First-principles data

- Ba2Bi2O2Se3 (space group #12), uniaxial strain ∥ [010]: -0.75%: PBEsol energy relative to the unstrained cell 0.351 meV/atom, uniaxial stress, positive in tension -0.527 GPa
- ordered AlIn0.5Ga0.5O3 (space group #164): PBEsol formation energy -2.42 eV per atom
- HfWCN (space group #123), constrained to the HfNbCN lattice: PBEsol density of states within about 0.2 eV of the Fermi level 0.425 states/eV per atom, mean Fermi velocity 7.104 10⁵ m/s
- ScAlO3 (space group #161), (0001) biaxial strain, ε = +1.6%: LDA strain normal to the (0001) plane -1.296 %
- SrVPb2 (space group #139): PBEsol density of states within about 0.2 eV of the Fermi level 0.952 states/eV per atom
- Pt3Fe (space group #65), (001) biaxial strain, ε = +4.5%: PBEsol net magnetic moment 1.00 μB per atom [experimental value: unstrained Fe0.25Pt0.75 (alloy, Fm-3m): saturation moment per atom 0.94 μB (4.2 K, magnetization)]
- Ag2S (space group #63), (001) biaxial strain, ε = -1.6%: PBEsol lattice constant a 4.578 Å, lattice constant b 6.835 Å, lattice constant c 7.404 Å, density 7.106 g/cm³, mean distance to the nearest neighbour 2.411 Å, shortest distance from S to its first shell of neighbours 2.399 Å [experimental value: unstrained Ag2S (P21/c): density 7.326 g/cm³ (298 K)]
- Pt2NiAg2Cu7 (space group Pmmm), at 12 GPa: MACE-MPA-0 (machine-learned potential) volume 12.6 Å³ per atom